Calculated properties

monoclinic PtNb2Ta2 (Cm, No. 8), +1.2% [010] uniaxial strain by GGA-PBEsol -> volume per atom 17 A^3/atom
orthorhombic ZrMnCu2Te4 (Fmm2, No. 42) by SevenNet-0 (machine-learned potential) -> volume per atom 30 A^3/atom
4H-tin(IV) sulfide, biaxial ε_∥ = +2%, (0001) plane by rev-vdW-DF2 -> volume per atom 24 A^3/atom
orthorhombic Ga4NP2Bi (Pmm2, No. 25) by GGA-PBEsol -> volume per atom 20 A^3/atom
hexagonal tungsten dinitride (WN2) (P-6m2, No. 187), biaxial ε_∥ = +2.4%, (10-10) plane by r²SCAN -> volume per atom 10 A^3/atom [measured: unstrained WN2 (R-3m): volume 13.18 Å³/atom (diffraction)]
rhombohedral Be2Cd3S4Te (R3m, No. 160) by PET-OMat-S+D3(BJ) (machine-learned potential) -> volume per atom 22 A^3/atom
Pb4CdTe3Se2 (C2/m) by GGA-PBEsol -> volume per atom 30 A^3/atom
WRe3S6Te2 (P3m1) by rVV10 -> volume per atom 20 A^3/atom